{"formula": "Sn4Ge3Si5", "sg": "Pm", "case": "neutral Ge vacancy (site 2 of 3), 24-atom cell, from the pure elements", "xc": "DFT (PBEsol)", "remark": "doubtful", "formation energy E_f [eV]": 1.47}
{"formula": "K2Cu2GeS4", "sg": "P2/c", "case": "Ca substituting for K (site 2 of 2), 1 in 8", "xc": "vdW-DF2", "calculated widest gap in the density of states around EF [eV]": 0.896, "calculated HOMO-LUMO energy gap ΔEHL [eV]": 0.000, "observed": "undoped K2Cu2GeS4 (monoclinic): band gap = 2.3 eV (single crystal)"}
{"formula": "Mg2NF", "sg": "I41/amd", "case": "(001) surface, 10.0 Å film", "xc": "r2SCAN meta-GGA", "mean distance to the closest neighbouring atom [Å]": 2.100, "film thickness measured between the outermost atomic centers [Å]": 8.051, "minimum interatomic distance [Å]": 2.083}
{"formula": "AlAu4", "sg": "Cmmm", "case": "(010)-oriented surface, 19.5 Å film", "xc": "HSE06 hybrid DFT", "calculated band gap [eV]": 0.00, "observed": "bulk AlAu4 (cubic): band gap = 0 eV (metallic, no gap)"}
{"formula": "Ga2IrSc", "sg": "Cmcm", "xc": "rMS-RPBEl", "N(E) within ~0.2 eV of EF [states/eV per atom]": 0.574}
{"formula": "VNi2Zn3", "sg": "P4/mmm", "xc": "HSE06 hybrid DFT", "calculated band gap [eV]": 0.00}
{"formula": "orthorhombic nickel monosilicide", "sg": "Pnma", "xc": "HSE06 hybrid DFT", "incompressibility [GPa]": 167, "observed": "bulk modulus = 165 GPa (powder, 300 K, synchrotron X-ray diffraction in a diamond anvil cell)"}
{"formula": "Al4Hf2NbC6", "sg": "R-3m", "xc": "DFT (PBEsol)", "N(E) within ~0.4 eV of EF [states/eV per atom]": 0.187}
{"formula": "FrRbCu2Te2", "sg": "Cm", "case": "(010) surface, 4.3 Å film", "xc": "r2SCAN meta-GGA", "electron affinity χ [eV]": 2.33}
{"formula": "ordered Ga0.4Al0.6P0.6Sb0.4", "sg": "Cm", "case": "point defect Si_Sb (site 2 of 2), 1 in 6", "xc": "DFT-LDA", "calculated widest gap in the density of states around EF [eV]": 0.492, "calculated HOMO-LUMO energy gap ΔEHL [eV]": 0.000}
{"formula": "rubidium copper trichloride", "sg": "I4/mcm", "xc": "PET-OMat-S (machine-learned potential)", "formation energy from the elements [eV atom⁻¹]": -1.29}
{"formula": "Cu2PtFe", "sg": "P4mm", "xc": "r2SCAN meta-GGA", "magnetization M [Bohr magnetons per atom]": 0.81}
{"formula": "CaLa9Y2", "sg": "P4/mmm", "case": "neutral Y vacancy, 24-atom cell", "xc": "DFT (PBEsol)", "N(E) within ~0.4 eV of EF [states/eV per atom]": 1.533}
{"formula": "Mg5Pt2", "sg": "C2/c", "case": "(001) surface, 3.7 Å film", "xc": "mTASK", "remark": "doubtful", "N(E) within ~0.2 eV of EF [states/eV per atom]": 0.375}
{"formula": "SnTiS3Se", "case": "point defect V_Se^0 (next to 2 Sn and 1 Ti) in a sheet, 36-atom cell", "xc": "HSE12s", "remark": "doubtful", "electron affinity χ [eV]": 5.24}
{"formula": "HgRb2GeSe4", "sg": "I-4", "case": "(100)-oriented surface, 7.7 Å film", "xc": "r2SCAN+SOC", "remark": "doubtful: it includes the strain energy of another functional's geometry", "surface energy per unit area [J/m^2]": 0.17}